First-principles data

## β-MgAgSb (P4/nmm)
SCAN+rVV10 results
volume: 21.7 Å³ per atom
observed: MgAgSb (I-4c2): volume = 22.27 Å³/atom (diffraction)

## SrMg2Zr3N6 (#12)
PET-OMAD-S (machine-learned potential) results
shear modulus (Hill average): 108.7 GPa
Young's modulus (Hill average): 267.2 GPa
highest zone-centre vibration of the computed cell: 631.0 cm⁻¹
energy of mixing from SrZrN2 and MgZrN2 in the R-3m structure: 81.63 meV/atom
Poisson's ratio (Hill average): 0.229
longitudinal speed of sound in a polycrystal: 7.515 km/s

## MgCd2ZnTe4 (#160)
HSE06 results
volume: 33.3 Å³ per atom

## Pb2Cd2S3Te (#160)
PBEsol results
volume: 30.7 Å³ per atom

## CuGeAsS (#160)
rVV10 results
density of states within about 0.2 eV of the Fermi level: 0.080 states/eV per atom

## CsY2TlSe4 (#187)
TPSS results
hole mass (harmonic mean over directions): 0.696 m_e

## Bi3SbO2Te4 (#8)
r2SCAN+D3(BJ)-ATM results
calculated smallest direct gap: 1.083 eV

## Sc2MnRu2Sn (#164)
AM05 results
net magnetic moment: 0.47 μB per atom